DFT results

Q: What does DFT-HSE06 give for Ac4Al3VO12 in #229?
A: The max. abs. magnetic moment per V atom (within atomic spheres) is 1.51 μ_B.

Q: What does DFT-HSE06 give for K2NaV3F12 in #148?
A: The max. abs. magnetic moment per V atom (within atomic spheres) is 1.51 μ_B.

Task: estimate the DFT-HSE06 result for CsRbUCl6 in P-31c.
Answer: max. abs. magnetic moment per U atom (within atomic spheres) 1.88 μ_B

Q: What does DFT-HSE06 give for InCrCl2F in #123?
A: The max. abs. magnetic moment per Cr atom (within atomic spheres) is 3.09 μ_B.

Q: What does DFT-HSE06 give for Sr2FeWO6 in P-1?
A: The max. abs. magnetic moment per Fe atom (within atomic spheres) is 3.49 μ_B.
In experiments on Sr2FeWO6 (P21/c), the ordered moment is 3.86 μB (for Fe, 10 K, neutron powder diffraction).

Task: estimate the DFT-HSE06 result for Cr(NH3)3Br3 in P-1.
Answer: max. abs. magnetic moment per Cr atom (within atomic spheres) 2.61 μ_B

Q: What does DFT-HSE06 give for Cs2NpO2(SO4)2 in #14?
A: The max. abs. magnetic moment per Np atom (within atomic spheres) is 0.80 μ_B.

Task: estimate the DFT-HSE06 result for MgCoP2O7 (magnesium cobalt pyrophosphate) in #14.
Answer: max. abs. magnetic moment per Co atom (within atomic spheres) 2.65 μ_B

Q: What does DFT-HSE06 give for PbFe(TeO3)2 in #15?
A: The max. abs. magnetic moment per Fe atom (within atomic spheres) is 3.33 μ_B.

Task: estimate the DFT-HSE06 result for Rb2AgPa2Se6 in #12.
Answer: max. abs. magnetic moment per Pa atom (within atomic spheres) 0.48 μ_B

Task: estimate the DFT-HSE06 result for Rb3MnCl6 in #14.
Answer: max. abs. magnetic moment per Mn atom (within atomic spheres) 3.75 μ_B

Task: estimate the DFT-HSE06 result for FrFeF6 in R-3m.
Answer: max. abs. magnetic moment per Fe atom (within atomic spheres) 2.56 μ_B